We ran DFT-HSE06 on rhombohedral intermetallic Au3Sn2Pb (R32, #155) and found that its atomic volume is 24 Å³ per atom.
We ran PBEsol+D3 on tetragonal Cs2SiCl5Br (I4mm, #107) and found that its ΔH_f is -1.7 eV per atom.
When orthorhombic CuGaSTe (I2_12_12_1, #24) is calculated with DFT-r2SCAN, the ΔH_f is -0.5 eV per atom.
We ran DFT-HSE06 on monoclinic In3Al3P5Bi (Cm, #8) and found that its crystal density is 4.429 g/cc, its mean NN distance is 2.448 angstrom, its length of lattice vector a is 15.23 angstrom, its unit-cell edge length b is 4.102 angstrom, its c is 9.824 angstrom and its lattice angle β of the conventional cell is 105.4 deg.
We ran r²SCAN+D4 on rhombohedral Al4C3 (R-3m) (+3% uniaxial strain along [11-20]) and found that its calculated band gap E_g is 1.2 eV. Measurements on unstrained Al4C3 (R-3m) find a band gap of 2.3 eV (single crystal, optical absorption).
We ran DFT-PBEsol on Cd2HgSeTe2 (Cm) and found that its ΔH_f is -0.3 eV per atom.
When tetragonal intermetallic Hf3Fe2Ni (P4/mmm, #123) (+3% uniaxial strain along [100]) is calculated with MACE-MPA-0 (machine-learned potential) (remark: without LO-TO splitting), the highest phonon wavenumber at q = 0 (without LO–TO splitting) is 197 cm^-1.
When RbSnAs (P3m1) is calculated with DFT-PBEsol, the bulk elastic modulus is 27 GPa.
We ran AM05 on trigonal ordered In0.5Ga0.5As (P3m1, #156) and found that its ΔH_f is -0.2 eV per atom.
We ran HISS on Ga4N2PAs (R3m) and found that its density of states within about 0.2 eV of the Fermi energy is 0.046 states/eV per atom.
We ran DSH on monoclinic ScGaSe2O6F2 (Pm, #6) (on the lattice of LuScSe2O6F2) and found that its calculated band gap E_g is 5.4 eV.
When trigonal RaP2O6 (P-31m, #162) is calculated with PET-MAD-S 1.6 (machine-learned potential), the atomic volume is 12 Å³ per atom.
When trigonal PbHg7SSe7 (P3m1, #156) is calculated with DFT-HSE06, the calculated min. direct gap is 0.271 eV.
We ran DFT-r2SCAN on hexagonal intermetallic Au5Ag (P-62m, #189) (+1.5% shear strain between [0001] and [11-20]) and found that its density of states within about 0.2 eV of the Fermi energy is 0.268 states/eV per atom, its E(ε) − E(0) is 0.258 meV atom⁻¹ and its shearing stress (τ) is 0.300 GPa.
When Ga3AlAs2Sb2 (P3m1) is calculated with r²SCAN0, the calculated min. direct gap is 1.045 eV.
When trigonal RbScGeCl6 (P312, #149) is calculated with PET-OMat-S (machine-learned potential), the atomic volume is 33 Å³ per atom.
We ran DFT-PBEsol on tetragonal intermetallic Ba2Ga (I4/mcm, #140) and found that its bulk elastic modulus is 19 GPa.
We ran DFT (LDA) on tetragonal intermetallic NbVAu2 (P4/mmm, #123) (remark: doubtful: it includes the strain energy of another functional's geometry) and found that its alloy formation enthalpy from the P4/mmm parent compounds NbAu and VAu is 15.52 meV atom⁻¹.
When CsRbMg2As2 (P4mm) is calculated with DFT-PBEsol, the ΔH_f is -0.7 eV per atom.
We ran vdW-DF-cx on rhombohedral BaCdO2 (barium cadmium oxide) (R-3m, #166) and found that its hole conductivity effective mass (directional harmonic mean) is 0.918 m₀.
We ran r²SCAN+D3(BJ) on orthorhombic Sb4Se3 (Pnma, #62) (at 2 GPa) and found that its atomic volume is 29 Å³ per atom.
When tetragonal intermetallic MgCoGa (I4mm, #107) is calculated with DFT-PBEsol, the crystal density is 5.982 g/cc, the mean NN distance is 2.499 angstrom, the length of lattice vector a is 3.018 angstrom, the c is 9.325 angstrom and the mean distance between the cobalt site and the 4 closest atoms is 2.406 angstrom.
When monoclinic MgMn3SeTe3 (C2, #5) is calculated with PET-OMat-S (machine-learned potential), the bulk elastic modulus is 39 GPa.
We ran DFT-PBEsol on Hf2WN (Immm) and found that its lowest Γ-point phonon frequency excluding acoustic modes (imaginary reported as negative) is 125.4 cm^-1.
We ran DFT-HSE06 on rhombohedral Ni3Zn3Ge (nickel zinc germanide) (R-3m, #166) (remark: without LO-TO splitting) and found that its highest phonon wavenumber at q = 0 (without LO–TO splitting) is 282 cm^-1.
When rhombohedral KInS2 (potassium indium sulfide) (R-3m, #166) is calculated with SOGGA, the calculated min. direct gap is 2.202 eV.
We ran EAM (force field) on h-TiAl2 (-1% biaxial strain in the (100) plane) and found that its lowest Γ-point phonon frequency excluding acoustic modes (imaginary reported as negative) is 198.3 cm^-1.
We ran PET-MAD-S 1.6 (machine-learned potential) on tetragonal intermetallic ZrV5W2 (I4/mmm, #139) and found that its atomic volume is 15 Å³ per atom.
We ran DFT-r2SCAN on V5Al (Cmmm) and found that its density of states within about 0.2 eV of the Fermi energy is 0.884 states/eV per atom.
We ran DFT-r2SCAN on tetragonal ordered Ba0.25Sr0.75S (P4/mmm, #123) (at 2 GPa) and found that its calculated min. direct gap is 2.663 eV.
When monoclinic Ba2V3O9 (barium vanadium oxide) (P2_1, #4) (+0.5% biaxial strain in the (001) plane) is calculated with DFT-HSE06, the calculated band gap E_g is 2.9 eV.
We ran HISS on tetragonal intermetallic HfZr2Pd (P4/mmm, #123) (remark: doubtful) and found that its mean Fermi velocity ⟨v_F⟩ is 3.266 10⁵ m/s.